According to PBE, PTaO4 (Cmcm, orthorhombic) has a ΔHf of -2.1 eV/atom.
According to WC, Pb2SeTe (R-3m, rhombohedral) (+1% biaxial strain parallel to (0001)) has a calculated minimum vertical band gap of 0.563 eV. Experimentally, unstrained PbSe0.5Te0.5 (alloy, Fm-3m) has a band gap of 0.3 eV (300 K, optical gap).